First-principles data

cubic niobium(IV) carbide (+2.4% uniaxial strain along [110]) was studied in PET-OMAD-S (machine-learned potential), where its lowest optical phonon frequency at Γ (imaginary shown as negative) equals 503.0 1/cm.

ilmenite cadmium metastannate in No. 148 was studied in DFT (PBEsol), where its shear modulus (VRH average) equals 45.38 GPa, its Hill-averaged Young's modulus equals 123.2 GPa, its elastic modulus C11 equals 259.6 GPa, its elastic modulus C12 equals 138.1 GPa, its elastic modulus C13 equals 95.18 GPa and its elastic modulus C33 equals 171.4 GPa.

Within DFT (r2SCAN), hcp Cd in P63/mmc is found to have a cell parameter a of 2.963 Å, a c of 5.791 Å, a density ρ of 8.477 g cm⁻³, an average nearest-neighbor distance ⟨d_NN⟩ of 2.963 Å, a smallest first-neighbour distance of cadmium of 2.963 Å and a longest Cd–X distance (X = first-shell neighbor) of 3.363 Å. Experiment gives it a = 2.98, c = 5.63 Å (hcp, 298 K) and a density of 8.64 g/cm³ (distorted hcp).

Within DFT (PBEsol), tetragonal SrPbW2O8 in No. 82 is found to have a cell volume per atom of 14.7 Å³/atom.

AlB2-type magnesium diboride (+0.8% uniaxial strain along [0001]) was studied in DFT (PBEsol), where its density of states N(E) averaged over approximately E_F ± 0.2 eV equals 0.234 states/eV per atom, its mean carrier speed at the Fermi energy equals 8.415 10⁵ m/s, its direction-averaged Drude plasma frequency equals 7.094 eV, its intraband plasma frequency ω_p (E ∥ ab) equals 7.273 eV, its intraband plasma energy for polarisation parallel to the c axis equals 6.722 eV and its orientation-averaged ρλ product equals 8.999 10⁻¹⁶ Ω m². Experiment gives MgB2 (P6/mmm) a plasma energy of 6.3 eV (roughly, along c, from the spectral weight below 1.7 eV, at room temperature, by ellipsometry and reflectivity, on a single crystal). Experiment gives unstrained MgB2 (P6/mmm) a plasma energy of 6.3 eV (in the basal plane, 295 K, ellipsometry and reflectivity).

rock salt NaCl was studied in DFT (PBEsol), where its cell volume per atom equals 21.9 Å³/atom. In the lab, it shows a volume of 22.43 Å³/atom (diffraction).

cubic Li3Sb (trilithium antimonide) in No. 225 was studied in DFT (PBEsol) (remark: without LO-TO splitting), where its top zone-centre optical mode equals 344 1/cm.

Within DFT (PBEsol), zinc-blende GaAs in F-43m (+4.5% biaxial strain in the (001) plane) is found to have a cell volume per atom of 23.7 Å³/atom. Measurements on unstrained GaAs (F-43m) find a volume of 22.59 Å³/atom (diffraction).

Within DFT (PBEsol), trigonal YAlN2 in No. 156 (-1.5% biaxial strain in the (0001) plane) is found to have a harmonic average of the effective mass of holes over crystal directions of 1.325 m0, a shear modulus (VRH average) of 38.81 GPa, a Hill-averaged Young's modulus of 106.9 GPa, an elastic modulus C11 of 211.2 GPa and an elastic modulus C12 of 95.31 GPa.

Within DFT (r2SCAN), orthorhombic Ga (elemental gallium) in No. 64 (+1% uniaxial strain along [100], other dimensions held) (remark: doubtful) is found to have a strain energy of 0.685 meV atom⁻¹.

Li2SiN2 in I4/mmm (on the lattice of Li2CN2) was studied in optB86b-vdW, where its harmonic average of the effective mass of holes over crystal directions equals 1.394 m0.

tetragonal Ti3HfCN3 in No. 99 was studied in SevenNet-l3i5 (machine-learned potential), where its elastic modulus C44 equals 134.8 GPa, its Hill-averaged Poisson ratio equals 0.271, its polycrystalline longitudinal elastic wave velocity v_l equals 7.955 km s⁻¹, its transverse wave speed c_T in a polycrystalline solid equals 4.461 km s⁻¹ and its Debye characteristic temperature from elastic data equals 677.2 K.

zinc-blende AlP in F-43m (at 4 GPa) was studied in GW (G₀W₀@LDA), where its calculated minimum vertical band gap equals 4.389 eV. Measurements on AlP (F-43m) at ambient pressure find a smallest direct gap of 3.62 eV (experimental value from Madelung's handbook).

vacancy-ordered double perovskite cesium hexachlorotungstate(IV) in No. 225 was studied in DFT (r2SCAN), where its density of states N(E) averaged over approximately E_F ± 0.2 eV equals 1.403 states/eV per atom.

Within DFT (PBEsol), rock-salt CaO in Fm-3m (+1.2% biaxial strain in the (001) plane) (remark: without LO-TO splitting) is found to have a top zone-centre optical mode of 295 1/cm. Experiment gives unstrained CaO (Fm-3m) a highest zone-centre phonon of 295 cm⁻¹ (infrared dielectric response).

hexagonal zinc(II) sulfide (+1% uniaxial strain along [0001]) was studied in DFT (LDA), where its calculated E_gap equals 1.99 eV. In the lab, unstrained ZnS (2H, P63mc) shows a band gap of 3.91 eV (2 K, gap at Gamma).